DFT results

compound, space group, case, theory, result, experiment
rhombohedral N5Sc3Y2, "R-3m, No. 166", -, GGA-PBEsol, arithmetic mean of the Voigt and Reuss shear moduli 141.2 GPa; Young's modulus (Voigt–Reuss–Hill average) 340.1 GPa; elastic stiffness coefficient c11 374.7 GPa; elastic stiffness coefficient c12 99.07 GPa; elastic stiffness coefficient c13 96.04 GPa; elastic stiffness coefficient c33 390.2 GPa, -
bcc Rb, -, -, GGA-PBEsol, volume 86.4 Å³/atom, "volume 88.37 Å³/atom (77 K, diffraction)"
tetragonal Co2Fe2Ni, "I4mm, No. 107", -, vdW-DF-cx, net magnetic moment μ 1.82 μ_B/atom, -
trigonal InO4P, "P3_121, No. 152", -, MACE-MPA-0 (machine-learned potential), min. optical phonon freq. at Γ (imag. as negative) 35.89 cm^-1, -
monoclinic Se4Ti3, "C2/m, No. 12", +4.5% shear strain between [001] and [010], r2SCAN meta-GGA, average DOS within approximately ±0.2 eV of the Fermi level 0.566 states/eV per atom; DOS spin polarization near EF 45.66 %; largest local magnetic moment (spin contribution) 1.178 Bohr magnetons; E_strained − E_unstrained 5.620 meV/atom; τ_shear 1.962 GPa, -
triclinic AlGa2InN6Y2, "P1, No. 1", -, GGA-PBE, hole effective mass mh* harmonically averaged over directions 1.559 m_0, -
orthorhombic Bi2NbO6, "Pbca, No. 61", at 20 GPa, GGA-PBEsol, volume 11.3 Å³/atom, "Bi2NbO6 (Pbca) at ambient pressure: volume 13.63 Å³/atom (295 K, diffraction)"
CdGa2S2Se2, C2, -, SevenNet-l3i5 (machine-learned potential), volume 25.4 Å³/atom, -